{"formula": "CaTeF6", "sg": "Fm-3m", "xc": "r²SCAN+rVV10", "volume [Å³ per atom]": 20.1}
{"formula": "(1 0 0)-oriented Mn₃SnC surface", "sg": "Pm-3m", "xc": "DFT-r2SCAN", "surface energy [J/m²]": 1.24}
{"formula": "ZnNi2O4", "sg": "I41/a", "case": "(110) surface", "xc": "DFT-r2SCAN", "remark": "on (110), N next to Ni, H to Ni and O", "barrier to splitting adsorbed NH3 in r2SCAN [eV]": 1.31, "transition-state energy for splitting NH3 in r2SCAN [eV]": -0.153}
{"formula": "Al₄TiO₈", "sg": "C2/m", "xc": "DFT-HSE06", "formation energy [eV per atom]": -3.15}
{"formula": "(2 1 0)-oriented Sr₃InO surface", "sg": "Pm-3m", "xc": "DFT-r2SCAN", "surface energy [J/m²]": 0.71}
{"formula": "(1 0 -1)-oriented Eu₂SiS₄ surface", "sg": "P2₁/m", "xc": "RPBE", "adsorption energy of H by RPBE [eV]": 1.03}
{"formula": "fergusonite LuNbO4", "sg": "C2/c", "xc": "DFT-r2SCAN", "density [g/cm³]": 7.75, "energy above competing phases [meV/atom]": -105, "cohesive energy [eV/atom]": 7.11}
{"formula": "(1 0 3)-oriented KAu₂Zn₂ surface", "sg": "I4/mmm", "xc": "r²SCAN+rVV10", "surface energy [J/m²]": 0.69}
{"formula": "CsPt", "sg": "P6₃/mmc", "xc": "DFT-r2SCAN", "largest atomic moment [μB]": 0.17, "magnetisation [T]": 0.03, "size of the spin polarisation at Fermi level [%]": 26}
{"formula": "Ca₂RhIrO₆", "sg": "P2₁/c", "xc": "DFT-r2SCAN", "density [g/cm³]": 6.89, "energy above competing phases [meV/atom]": 25, "cohesive energy [eV/atom]": 5.26, "states at Fermi level [per eV per atom]": 0.23}
{"formula": "(0 1 0)-oriented CaNb₂O₆ surface", "sg": "Pbcn", "xc": "DFT-r2SCAN", "surface energy [J/m²]": 0.92}
{"formula": "LaRh₅P₂", "sg": "Immm", "xc": "DFT-r2SCAN", "bulk modulus [GPa]": 190}
{"formula": "Ca₂Rh₁₂Sb₇", "sg": "P-6", "xc": "DFT-r2SCAN", "spin polarisation of the current, negative for the minority spin [%]": 0.00, "lowest plasma frequency of any direction [eV]": 1.69, "highest plasma frequency of any direction [eV]": 1.95, "resistivity times mean free path [10⁻¹⁶ Ω m²]": 32.2, "resistivity times mean free path, along the best axis [10⁻¹⁶ Ω m²]": 29.1, "resistivity times mean free path, along the worst axis [10⁻¹⁶ Ω m²]": 34.0}
{"formula": "Co₁₄Ni", "sg": "P4₂/mnm", "case": "H interstitial", "xc": "DFT-r2SCAN", "binding energy of one added H atom [eV]": -0.55, "volume that one added H atom takes up [Å³]": 2.3, "change of the cell's net moment with one H atom added [μB]": -0.16, "net moment lost on adding one H atom [μB]": 0.16}
{"formula": "rocksalt UN", "measured": "volume = 14.62 Å³/atom (diffraction)", "xc": "DFT-PBEsol", "volume [Å³ per atom]": 13.9}
{"formula": "CdAl4As4Se", "sg": "R3m", "xc": "DFT-r2SCAN", "formation energy [eV per atom]": -0.64}